Relaxed structures from a DFT study of interstitial Au in HfS2 (P-3m1)

They can include metastable forms and reference structures, such as a clean host or a free molecule. Learned potentials proposed many of the starting structures, and made any amorphous part.

A periodic cell (AuHf18S36, charge +3), relaxed in DD-RSH-CAM:
55
Lattice="10.8913 0 0 5.4457 9.4321 0 0 0 11.7602" pbc="T T T"
Hf 3.684 0.257 0.023
Hf 7.23 0.253 0.029
Hf 10.888 6.49 0.038
Hf 5.449 3.346 0.091
S 10.891 2.304 1.287
S 9.054 5.422 1.419
S 12.728 5.425 1.421
S 7.156 8.616 1.425
S 14.635 8.606 1.437
S 3.585 2.315 1.451
S 7.31 2.313 1.455
S 5.449 5.461 1.469
S 10.896 8.601 1.462
Au 0.002 0.002 2.936
S 1.706 0.83 4.438
S 5.449 0.832 4.412
S 9.186 0.82 4.447
S 10.892 3.976 4.404
S 9.033 7.123 4.419
S 12.756 7.122 4.418
S 3.613 4.013 4.454
S 7.287 4.013 4.456
S 5.448 7.133 4.585
Hf 5.452 2.943 5.835
Hf 10.896 6.091 5.781
Hf 9.111 9.184 5.845
Hf 1.799 3.014 5.906
Hf 9.104 3.023 5.908
Hf 3.626 6.058 5.947
Hf 7.264 6.061 5.944
Hf 12.66 9.176 5.85
Hf 5.435 9.182 6.18
S 3.596 1.86 7.228
S 7.301 1.851 7.23
S 5.447 4.989 7.345
S 9.133 5.059 7.328
S 12.654 5.058 7.325
S 10.89 8.166 7.279
S 10.896 1.946 7.372
S 7.348 8.182 7.389
S 14.438 8.176 7.397
S 1.904 1.259 10.241
S 8.993 1.256 10.244
S 3.688 4.378 10.31
S 7.209 4.378 10.303
S 10.892 4.447 10.286
S 5.445 7.489 10.263
S 5.453 1.27 10.354
S 9.041 7.583 10.403
S 12.744 7.576 10.406
Hf 10.903 0.254 11.454
Hf 9.076 3.377 11.689
Hf 12.711 3.383 11.686
Hf 7.238 6.413 11.726
Hf 14.541 6.422 11.729

A periodic cell (AuHf18S36, charge +2, net moment 1 μB), relaxed in DD-RSH-CAM:
55
Lattice="10.8913 0 0 5.4457 9.4321 0 0 0 11.7602" pbc="T T T"
Hf 10.892 6.419 0.003
Hf 5.45 3.275 0.052
S 10.895 2.244 1.311
S 3.602 2.231 1.429
S 7.299 2.231 1.428
S 5.451 5.392 1.434
S 9.065 5.359 1.406
S 12.725 5.359 1.405
S 7.217 8.527 1.389
S 10.896 8.525 1.431
S 14.579 8.525 1.393
Au 0.002 0.001 2.937
S 5.446 0.912 4.442
S 10.891 4.044 4.439
S 9.041 7.205 4.447
S 12.74 7.205 4.444
S 1.762 0.911 4.48
S 9.123 0.909 4.483
S 3.616 4.078 4.467
S 7.275 4.076 4.468
S 5.446 7.192 4.562
Hf 10.892 6.161 5.821
Hf 5.447 3.018 5.87
Hf 1.811 3.061 5.924
Hf 9.085 3.066 5.923
Hf 3.618 6.135 5.944
Hf 7.268 6.135 5.943
Hf 9.104 9.279 5.885
Hf 12.671 9.272 5.888
Hf 5.438 9.273 6.119
S 7.275 1.946 7.289
S 3.616 1.951 7.29
S 9.116 5.126 7.342
S 12.666 5.127 7.341
S 10.889 8.238 7.312
S 10.893 2.005 7.378
S 5.443 5.084 7.352
S 14.465 8.248 7.391
S 7.316 8.251 7.387
S 1.876 1.188 10.242
S 9.025 1.186 10.245
S 5.452 1.199 10.322
S 3.675 4.309 10.293
S 7.225 4.309 10.291
S 10.897 4.352 10.282
S 5.449 7.431 10.255
S 9.065 7.49 10.344
S 12.725 7.485 10.345
Hf 10.903 0.163 11.515
Hf 3.671 0.163 11.746
Hf 7.238 0.158 11.749
Hf 9.072 3.3 11.691
Hf 12.723 3.301 11.69
Hf 7.256 6.37 11.71
Hf 14.531 6.375 11.71

A periodic cell (AuHf18S36, charge +1), relaxed in DD-RSH-CAM with forces of up to 0.11 eV/Å left:
55
Lattice="10.8913 0 0 5.4457 9.4321 0 0 0 11.7602" pbc="T T T"
Hf 5.455 3.151 0.015
S 10.892 2.119 1.346
S 14.517 8.377 1.348
S 3.619 2.094 1.405
S 7.282 2.088 1.405
S 9.069 5.238 1.389
S 12.728 5.237 1.39
S 5.444 5.261 1.411
S 7.273 8.374 1.357
S 10.896 8.397 1.395
Au 10.854 0.014 2.942
S 5.451 1.038 4.479
S 1.823 1.055 4.521
S 9.06 1.062 4.522
S 3.622 4.199 4.478
S 7.275 4.199 4.485
S 10.892 4.175 4.473
S 5.446 7.316 4.522
S 9.063 7.343 4.466
S 12.729 7.348 4.464
Hf 5.447 3.148 5.905
Hf 9.077 3.166 5.94
Hf 12.715 3.167 5.934
Hf 7.279 6.281 5.932
Hf 10.897 6.293 5.859
Hf 14.504 6.275 5.933
Hf 9.097 9.426 5.924
Hf 12.687 9.418 5.931
Hf 16.334 9.43 6.045
S 3.636 2.093 7.344
S 7.257 2.095 7.343
S 5.447 5.238 7.346
S 9.102 5.257 7.347
S 12.688 5.252 7.35
S 10.893 8.365 7.347
S 10.898 2.116 7.381
S 7.283 8.379 7.378
S 14.503 8.371 7.381
S 5.45 7.32 10.25
S 1.841 1.06 10.254
S 5.448 1.074 10.293
S 9.06 1.059 10.253
S 3.656 4.182 10.283
S 7.243 4.185 10.282
S 10.893 4.199 10.286
S 9.078 7.334 10.296
S 12.71 7.337 10.288
Hf 0.006 0.005 11.587
Hf 3.65 0.012 11.711
Hf 7.244 0.008 11.704
Hf 1.838 3.16 11.698
Hf 9.06 3.159 11.697
Hf 3.636 6.268 11.695
Hf 7.257 6.268 11.704
Hf 10.897 6.288 11.729

A periodic cell (AuHf18S36, charge +2, atomic moments summing to 0.8 μB), relaxed in r2SCAN+rVV10 with forces of up to 0.14 eV/Å left:
55
Lattice="10.8913 0 0 5.4457 9.4321 0 0 0 11.7602" pbc="T T T"
Hf 11.008 6.219 0.001
Hf 5.566 3.08 0.053
S 7.394 8.31 1.331
S 3.732 2.008 1.426
S 7.393 2.021 1.436
S 10.992 2.004 1.407
S 5.577 5.199 1.433
S 9.171 5.171 1.399
S 12.84 5.176 1.425
S 11.008 8.336 1.401
S 14.665 8.353 1.405
Au 0.002 0.002 2.938
S 10.765 4.236 4.438
S 3.5 4.256 4.449
S 8.948 7.411 4.437
S 12.61 7.423 4.448
S 1.678 1.081 4.468
S 5.333 1.099 4.474
S 8.948 1.124 4.543
S 7.175 4.263 4.473
S 5.351 7.431 4.467
Hf 10.775 6.352 5.82
Hf 3.548 0.035 5.92
Hf 7.127 0.068 5.931
Hf 5.336 3.218 5.872
Hf 8.961 3.221 5.933
Hf 12.574 3.24 5.882
Hf 7.195 6.343 5.92
Hf 14.374 6.338 5.886
Hf 10.753 0.069 6.087
S 3.489 2.158 7.282
S 7.128 2.176 7.34
S 5.33 5.33 7.288
S 8.988 5.325 7.329
S 12.578 5.308 7.302
S 10.772 8.414 7.327
S 10.8 2.191 7.378
S 7.173 8.438 7.368
S 14.385 8.413 7.374
S 1.959 1.021 10.259
S 5.57 1.019 10.305
S 9.168 0.995 10.266
S 3.764 4.125 10.332
S 7.354 4.109 10.305
S 11.013 4.105 10.348
S 5.542 7.243 10.258
S 9.216 7.258 10.292
S 12.853 7.277 10.348
Hf 5.591 9.367 11.547
Hf 1.969 3.095 11.748
Hf 9.148 3.09 11.714
Hf 7.384 6.214 11.701
Hf 9.215 9.365 11.702
Hf 12.793 9.397 11.714
Hf 3.765 6.193 11.751
